Calculations on TaMoN2 in Imm2 with MACE-MPA-0 (machine-learned potential) yield an incompressibility of 394 GPa.
With SevenNet-0+D3(BJ) (machine-learned potential), we obtain for InGaS2 in R3m an incompressibility of 35 GPa.
With MACE-MPA-0+D3(BJ) (machine-learned potential), we obtain for TiNiSi in F-43m an incompressibility of 160 GPa.
Calculations on In3GaN4 in Pm with PET-OMat-S (machine-learned potential) yield an incompressibility of 127 GPa.
With PET-OMAD-S (machine-learned potential), we obtain for wurtzite HgSe in P63mc (on the lattice of CdSe) an incompressibility of 56 GPa. As measured, unstrained HgSe (F-43m) has a bulk modulus of 51.66 GPa (ultrasonic elastic constants).
Calculations on BN in P-6m2 with rVV10 yield an incompressibility of 136 GPa. In the lab, BN (zincblende, F-43m) shows a bulk modulus of 387 GPa (X-ray diffraction under pressure).
With GGA-PBE, we obtain for ferrite (Fe) an incompressibility of 185 GPa. Measurements on it find a bulk modulus of 167 GPa (298 K).
Calculations on NbNO5 in P4/nmm with MACE-MPA-0 (machine-learned potential) yield an incompressibility of 121 GPa.
Calculations on SrCuO2 in P4/mmm (on the lattice of CaCuO2) with GGA-PBEsol yield an incompressibility of 197 GPa.
With PET-OMat-S (machine-learned potential), we obtain for SiSn in I212121 an incompressibility of 53 GPa.
With PET-OMat-S (machine-learned potential), we obtain for Ga4P3As in Cm an incompressibility of 72 GPa.
Calculations on Cs3Sr in Pm-3m (on the lattice of Rb3Sr) with optB88-vdW yield an incompressibility of 4 GPa.
With PET-MAD-S 1.6 (machine-learned potential), we obtain for TiWCN in P3m1 an incompressibility of 285 GPa.
With GGA-PBE, we obtain for GaSc2N3 in P3m1 an incompressibility of 138 GPa.
With r2SCAN meta-GGA, we obtain for diamond cubic Sn an incompressibility of 44 GPa. Experiment gives it a bulk modulus of 42.5 GPa (semiconducting form).
With GGA-PBE, we obtain for CsCdF2I in Pmmm an incompressibility of 30 GPa.
With CHGNet 0.3.0 (machine-learned potential), we obtain for NbCo3 in Pm-3m (on the lattice of NbRu3) an incompressibility of 67 GPa.
With EAM (force field), we obtain for CoAg in Cmmm an incompressibility of 139 GPa.
With r2SCAN meta-GGA, we obtain for ScCu2GaO4 in P-3m1 an incompressibility of 159 GPa.
With PET-MAD-S 1.6 (machine-learned potential), we obtain for InSb an incompressibility of 44 GPa. Experimentally, InSb (F-43m) has a bulk modulus of 47.4 GPa (zincblende).
With rev-vdW-DF2, we obtain for AlP in P-6m2 an incompressibility of 51 GPa. When AlP (F-43m) is measured, the bulk modulus is 95 GPa.
With PET-OMat-S (machine-learned potential), we obtain for Mn6InSn in P-6m2 (remark: not the ground state) an incompressibility of 108 GPa.
With PET-MAD-S 1.6 (machine-learned potential), we obtain for Pb3S2Se in P-3m1 an incompressibility of 53 GPa.
With PET-MAD-S 1.6 (machine-learned potential), we obtain for Ga3SbAs2 in P3m1 an incompressibility of 58 GPa.
Calculations on TiSe2 in P-3m1 (on the lattice of SnSe2) with PBE+D3(BJ) yield an incompressibility of 9 GPa.
With PET-OMAD-S (machine-learned potential), we obtain for In2Ca2AsSb in P4mm an incompressibility of 35 GPa.
With GGA-PBEsol, we obtain for In2PAs in P3m1 an incompressibility of 57 GPa.
Calculations on NaY2Zn8In in Pmm2 with PET-MAD-S 1.6 (machine-learned potential) yield an incompressibility of 62 GPa.
Calculations on Mg3CdZn4O8 in Pm with MACE-MPA-0+D3(BJ) (machine-learned potential) yield an incompressibility of 124 GPa.
With MACE-MPA-0 (machine-learned potential), we obtain for TiRu3O8 in C2/m an incompressibility of 215 GPa.
Calculations on TaN in P63/mmc with DFT-LDA yield an incompressibility of 384 GPa. As measured, TaN (phase not stated) has a bulk modulus of 288 GPa.
With GGA-PBEsol, we obtain for InY2AlN4 in P-4m2 an incompressibility of 126 GPa.